At the DFT-PBE level, 4H-BaRuO3 [P63/mmc] shows a magnetic moment of 0.00 μB/atom. In experiments on BaRuO3 (3C cubic perovskite, Pm-3m), the saturation moment per atom is 0.16 μB.